Calculated properties

r2SCAN+rVV10 run on CaO3 [Aea2, no. 41], (100) surface plane (remark: about 0.3 eV more on a face of like energy) finished: CBM depth below vacuum (semi-local functional) = 2.05 eV, depth of the valence band maximum below the vacuum level in semilocal DFT = 5.01 eV
r2SCAN+rVV10 run on HgBeSe2 [I-42d, no. 122], (110) surface plane finished: CBM depth below vacuum (semi-local functional) = 4.41 eV, depth of the valence band maximum below the vacuum level in semilocal DFT = 5.79 eV
r2SCAN+rVV10 run on Na2MgTi(PO4)2(SO4) [Cc], (010) surface finished: CBM depth below vacuum (semi-local functional) = 4.58 eV, depth of the valence band maximum below the vacuum level in semilocal DFT = 7.15 eV
r2SCAN+rVV10 run on ZnGaIO6 [P321], (10-12) surface (remark: a learned potential puts a cut that couldn't be used 0.22 J/m² lower) finished: CBM depth below vacuum (semi-local functional) = 5.80 eV, depth of the valence band maximum below the vacuum level in semilocal DFT = 8.08 eV
r2SCAN+rVV10 run on Cs2LiAlAsP [Cmce, no. 64], (010) surface plane finished: CBM depth below vacuum (semi-local functional) = -0.25 eV, depth of the valence band maximum below the vacuum level in semilocal DFT = 1.36 eV
r2SCAN+rVV10 run on ilmenite-type MgGeO3 [R-3], (0001) surface finished: CBM depth below vacuum (semi-local functional) = 1.07 eV, depth of the valence band maximum below the vacuum level in semilocal DFT = 5.92 eV
r2SCAN+rVV10 run on cubic perovskite lead(II) titanate, (100) surface plane (remark: the crystal distorts in a learned potential) finished: CBM depth below vacuum (semi-local functional) = 3.59 eV, depth of the valence band maximum below the vacuum level in semilocal DFT = 5.49 eV [experiment: PbTiO3 (P4mm): ionisation energy = 6.9 eV (valence band maximum relative to vacuum)]
DFT (r2SCAN) run on Sr5LaAlHf3Ge2O18 [P3, no. 143], (11-20) surface plane finished: CBM depth below vacuum (semi-local functional) = 1.84 eV, depth of the valence band maximum below the vacuum level in semilocal DFT = 6.71 eV
r2SCAN+rVV10 run on Ti2ON2 [P1, no. 1], (001) surface plane (remark: from the mean of two faces 0.4 eV apart; a learned potential puts a cut that couldn't be used 0.16 J/m² lower) finished: CBM depth below vacuum (semi-local functional) = 4.54 eV, depth of the valence band maximum below the vacuum level in semilocal DFT = 5.86 eV
r2SCAN+rVV10 run on CuGe12Si16P3 [P1, no. 1], (001) surface plane finished: CBM depth below vacuum (semi-local functional) = 4.56 eV, depth of the valence band maximum below the vacuum level in semilocal DFT = 4.80 eV
DFT (r2SCAN) run on BaSrAl2Ge2N6 [Pmc21], (110) surface (remark: about 1.1 eV more on a face of like energy) finished: CBM depth below vacuum (semi-local functional) = 0.12 eV
r2SCAN+rVV10 run on ordered In0.25Ga0.75N [Cm, no. 8], (10-1) surface plane (remark: from the mean of two faces 1.0 eV apart) finished: CBM depth below vacuum (semi-local functional) = 4.28 eV, depth of the valence band maximum below the vacuum level in semilocal DFT = 5.66 eV
r2SCAN+rVV10 run on Ag2HgSnSe3S [Cm, no. 8], (110) surface plane finished: CBM depth below vacuum (semi-local functional) = 5.32 eV, depth of the valence band maximum below the vacuum level in semilocal DFT = 5.44 eV
r2SCAN+rVV10 run on greenockite (cadmium monosulfide), (10-10) surface plane finished: CBM depth below vacuum (semi-local functional) = 4.74 eV, depth of the valence band maximum below the vacuum level in semilocal DFT = 6.35 eV [experiment: CdS (P63mc): electron affinity = 4.8 eV (single crystal, photoemission), ionisation energy = 7.26 eV (photoemission)]
r2SCAN+rVV10 run on CsMgScSe2S [P2/m, no. 10], (100) surface plane (remark: about 1.9 eV more on a face of like energy) finished: CBM depth below vacuum (semi-local functional) = 1.79 eV, depth of the valence band maximum below the vacuum level in semilocal DFT = 3.18 eV
r2SCAN+rVV10 run on Li6MgTe4 [P42/nmc, no. 137], (201) surface plane finished: CBM depth below vacuum (semi-local functional) = 1.91 eV, depth of the valence band maximum below the vacuum level in semilocal DFT = 4.90 eV